1. MoWS3Se (space group Pm): MACE-MPA-0 (machine-learned potential) (remark: doubtful: it includes the strain energy of another functional's geometry) E_f -0.77 eV atom⁻¹
2. orthorhombic Ni4B3, (010) biaxial strain, ε = +0.8%: PET-OMAD-S (machine-learned potential) E_strain 0.969 meV/atom, mean in-plane normal stress in the tension-positive convention 2.232 GPa
3. TaW4C5 (space group P-6m2), (0001) biaxial strain, ε = +3%: PBEsol unit cell dimension a 3.009 Å, lattice constant c 14.05 Å, density 14.71 g/cm3, mean nearest-neighbor separation 2.221 Å, shortest W–neighbor distance in the first coordination shell 2.201 Å, first-shell W bond distance (max.) 2.238 Å
4. TiSnSe4, 2D form, strained +0.75% along both in-plane axes: PET-OMat-S (machine-learned potential) (remark: without LO-TO splitting) highest-frequency Γ mode without LO–TO splitting 264 cm^-1
5. RhAl (space group P3m1): PBEsol E_f -0.37 eV atom⁻¹; vs experiment: RhAl (Pm-3m): formation enthalpy = -212.7 kJ/mol (powder, direct synthesis calorimetry)
6. HfZrS4 (space group P-3m1), at the lattice parameters of HfTiS4: PBE+D3(BJ) Voigt–Reuss–Hill shear modulus 38.57 GPa, Hill-averaged Young's modulus 95.55 GPa, single-crystal elastic constant C11 176.2 GPa, single-crystal elastic constant C12 42.29 GPa, single-crystal elastic constant C13 18.59 GPa
7. antifluorite K2SnCl6, (001) biaxial strain, ε = +2.25%: LDA theoretical E_g^dir 2.111 eV
8. Sn3Si (space group P3m1), uniaxial strain ε = -2.25% along [0001]: PBEsol unit cell dimension a 4.429 Å, lattice constant c 7.140 Å, density 5.260 g/cm3, mean nearest-neighbor separation 2.645 Å, shortest Si–neighbor distance in the first coordination shell 2.582 Å, first-shell Si bond distance (max.) 2.662 Å
9. TiAs (space group Fm-3m), (001) biaxial strain, ε = -4.5%: PET-OMat-S (machine-learned potential) E_strain 75.94 meV/atom, mean in-plane normal stress in the tension-positive convention -17.28 GPa
10. TiTa2Nb2Ru5 (space group P4/mmm), under an applied pressure of 2.5 GPa: r2SCAN ΔV/V_0 -1.019 %
11. Cs2TlMnCl6 (space group Fm-3m): vdW-DF-C09 magnetic moment per atom 0.40 μB per atom
12. BaTiO2S (space group Pmm2): MACE-MPA-0+D3(BJ) (machine-learned potential) lowest optical phonon frequency at Γ (imaginary shown as negative) -70.01 cm^-1
13. Cu (space group Fm-3m), +2.4% uniaxial strain along [111]: PBEsol electronic density of states near the Fermi level (within about 0.2 eV) 0.299 states/eV per atom, mean magnitude of the group velocity on the Fermi surface 10.84 10⁵ m/s, E_strain 3.195 meV/atom
14. NiBr2 (space group R-3m): vdW-DF-C09 hole conductivity effective mass (directional harmonic mean) 0.909 m₀, largest on-site spin moment 1.359 μB; vs experiment: ordered moment = 2 μB (for Ni)
15. TiSiO4 (space group P2): PBEsol average volume per atom 16.4 A^3/atom
16. Ca2NbSnO6 (space group P4/mmm): LDA average volume per atom 12.7 A^3/atom
17. delta-MoN (space group P6_3mc), uniaxial strain ε = -2% along [0001]: MACE-MPA-0 (machine-learned potential) average volume per atom 9.9 A^3/atom; vs experiment: unstrained MoN (P63mc): volume = 10.01 Å³/atom (diffraction)
18. ZrSnS4, 2D form: revPBE E_f -0.93 eV atom⁻¹
19. TiO2 (space group P3_221): PBE average volume per atom 20.1 A^3/atom; vs experiment: TiO2 (P42/mnm): volume = 10.41 Å³/atom (diffraction)
20. Hg2SSe (space group P-4m2): PBE (remark: doubtful) Voigt–Reuss–Hill shear modulus 13.38 GPa, Hill-averaged Young's modulus 36.60 GPa, single-crystal elastic constant C11 70.20 GPa, single-crystal elastic constant C12 27.38 GPa, single-crystal elastic constant C13 41.01 GPa, single-crystal elastic constant C33 56.17 GPa
21. ZrTiN2 (space group P4/mmm), -1.5% strain along [001], no Poisson relaxation: LDA electronic density of states near the Fermi level (within about 0.2 eV) 0.388 states/eV per atom, mean magnitude of the group velocity on the Fermi surface 7.790 10⁵ m/s
22. HfO2 (space group Pca2_1), +2% strain along [100], no Poisson relaxation: HSE06@PBE theoretical E_g^dir 6.517 eV; vs experiment: unstrained HfO2 (phase not stated): smallest direct gap = 5.9 eV
23. PtS2, 2D form, strained +1% along both in-plane axes: PBE+SOC hole conductivity effective mass (directional harmonic mean) 0.885 m₀
24. Gd2CuS4 (space group I4/mmm): MACE-MPA-0 (machine-learned potential) E_f -1.35 eV atom⁻¹